First-principles data

Task: estimate the rev-vdW-DF2 result for hexagonal Laves phase Fe2Sc in P6_3/mmc.
Answer: unit-cell parameter a 4.856 Å and c-axis lattice parameter 7.975 Å
Measurements on it find a = 4.954, c = 8.104 Å (powder, energy-dispersive XRD at zero pressure).

Task: estimate the r2SCAN0 result for orthorhombic barium iodide.
Answer: unit-cell parameter a 8.949 Å, b-axis lattice constant 5.355 Å and c-axis lattice parameter 10.751 Å
When it is measured, a = 8.922, b = 5.304, c = 10.695 Å (quoted from Brackett et al., on the paper's own axes).

Q: What does r2SCAN0 give for orthorhombic lanthanum scandate?
A: The unit-cell parameter a is 5.772 Å, the b-axis lattice constant is 8.065 Å and the c-axis lattice parameter is 5.656 Å.
Experiment gives it a = 5.791, b = 8.095, c = 5.68 Å (diffraction, on the paper's own axes).

Q: What does PBE+D3 give for B15Na in Imma?
A: The unit-cell parameter a is 5.798 Å, the b-axis lattice constant is 10.224 Å and the c-axis lattice parameter is 8.344 Å.
Experimentally, B15Na (Imma) has a = 5.847, b = 10.298, c = 8.415 Å (diffraction, on the paper's own axes).

Task: estimate the r2SCAN+D3 result for cerium(III) oxide in P-3m1.
Answer: unit-cell parameter a 3.862 Å and c-axis lattice parameter 6.031 Å
In experiments on it, a = 3.891, c = 6.062 Å (hexagonal A-type, powder X-ray diffraction).

Task: estimate the MS2 result for hexagonal lanthanum oxysulfide.
Answer: unit-cell parameter a 4.037 Å and c-axis lattice parameter 6.918 Å
In experiments on it, a = 4.051, c = 6.943 Å (A-type rare earth oxide).

Task: estimate the revTPSS result for BiO12P3Pb3 in Cc.
Answer: unit-cell parameter a 10.449 Å, b-axis lattice constant 14.748 Å, c-axis lattice parameter 9.037 Å and ∠(a, c) 125.26 deg

Q: What does B3LYP give for A-type Pr2O3 in P-3m1?
A: The unit-cell parameter a is 3.912 Å and the c-axis lattice parameter is 6.208 Å.
Experimentally, it has a = 3.858, c = 6.012 Å (hexagonal).

Task: estimate the r2SCANh result for potassium lead chloride in P2_1/c (remark: it relaxed far from the starting structure).
Answer: unit-cell parameter a 8.856 Å, b-axis lattice constant 7.984 Å, c-axis lattice parameter 12.557 Å and ∠(a, c) 90.04 deg

Q: What does DFT (PBEsol) give for BaO5Sm2Zn in Pnma?
A: The unit-cell parameter a is 12.475 Å, the b-axis lattice constant is 5.769 Å and the c-axis lattice parameter is 7.160 Å.
As measured, it has a = 7.204, b = 12.588, c = 5.812 Å (orthorhombic green phase (BaY2CuO5 type), (Pbnm setting, x-ray powder Rietveld refinement, on the paper's own axes).

Task: estimate the r2SCAN meta-GGA result for Li2EuGeS4 in I-42m.
Answer: unit-cell parameter a 6.539 Å and c-axis lattice parameter 7.691 Å
Experimentally, it has a = 6.545, c = 7.696 Å.

Task: estimate the r2SCAN+rVV10 result for PtAs2 in Pa-3.
Answer: unit-cell parameter a 5.990 Å
In the lab, it shows a = 5.967 Å (pyrite type, X-ray diffraction).

Task: estimate the vdW-DF2 result for tantalum tetrachloride in C2/m.
Answer: unit-cell parameter a 12.116 Å, b-axis lattice constant 6.987 Å, c-axis lattice parameter 8.330 Å and ∠(a, c) 131.55 deg
When it is measured, a = 11.898, b = 6.775, c = 8.145 Å (diffraction cell quoted from ICSD 402406, on the paper's own axes).

Task: estimate the revTPSS result for cubic Laves phase Cr2Nb.
Answer: unit-cell parameter a 6.890 Å
When it is measured, a = 6.991 Å (C15).

Task: estimate the PBE+D3 result for potassium nonahydridorhenate in P-62m.
Answer: unit-cell parameter a 9.410 Å and c-axis lattice parameter 5.453 Å
Experiment gives it a = 9.599, c = 5.549 Å (diffraction).

Task: estimate the r2SCAN+D3 result for Cr3Ir in Pm-3n.
Answer: unit-cell parameter a 4.688 Å
In the lab, it shows a = 4.685 Å (diffraction).